DFT results

tetragonal Pt3PaGe (001) (No. 99) by r2SCAN → r2SCAN-calculated energy of nondissociative adsorption of CH4 -0.25 eV, r2SCAN dissociative adsorption energy of CH4 (adjacent fragments) 0.16 eV
β-magnesium sulphate (021) by r2SCAN → ionisation energy 8.0 eV
3-fold VO beside the dopant in Si-doped HfO2 (6 nm) on SiO2 (3 nm) by VASP (PBEsol, Makov-Payne) → binding energy 0.855 eV, MW 4.31 V, common logarithm of the retention lifetime in seconds 6.20, log10 of the erase time in seconds -0.376
rhombohedral uranyl difluoride (UO2F2) (No. 166) by r²SCAN+rVV10 → enthalpy of formation -3.5 eV/atom [expt.: formation enthalpy = -1653.5 kJ/mol, or -3.4275 eV/atom (single crystal, 298.15 K, solution calorimetry)]
H|Si1Ge1|CN at +1% strain with 24.5×10¹² holes per cm² by Quantum ESPRESSO (PBE, charged gate) → bandgap Stark shift -50 meV
silicon containing 10^16 Al atoms/cm³ and 10^18.1 Sb atoms/cm³ as grown in a 10^−3.5 bar hydrogen ambient at 850 °C by VASP (PBEsol with hybrid band edges) → log₁₀ of the free-hole density nh in cm⁻³ 3.112, acceptor ionization energy 0.0327 eV, decimal logarithm of the solubility in atoms per cubic centimetre 18.78, μ − μ_sat -0.225 eV
TlPbCuO2 (P21/m) by r²SCAN+rVV10 → magnetization M 0.0 μB/atom
orthorhombic tritantalum pentanitride, compare: mixture by LDA → DFT-LDA atomic volume 12.44 A^3/atom, formation energy in the local density approximation -1.346 eV/atom [expt.: volume = 12.82 Å³/atom (diffraction), formation enthalpy = -1.101 eV/atom (powder, high-temperature oxide melt drop solution calorimetry)]
monoclinic CuLaTe2 (No. 14) by HSE06 → theoretical minimum direct band gap 1.26 eV
Si: silicon with 2 Cu and 1 H added, and 1 Si removed, in charge state +1, structure 323e59 by r2SCAN → energy difference ΔE with respect to the starting configuration -0.54 eV
AlSb on +0%-strained AlGa3Sb4 (cation first) by our DFT code (PBE) (remark: positive if it keeps its carrier in the second material) → ΔEv 0.257 eV, CBO 0.580 eV
K-doped SnSe (10^17.65 cm⁻³) grown at 475 °C with an anion share of 1 by VASP (PBEsol with hybrid band edges) → log₁₀ of the free-hole density nh in cm⁻³ 18.91, acceptor ionization energy 0.00335 eV, decimal logarithm of the compensation charge density in cm⁻³ 13.72, μ − μ_sat -0.281 eV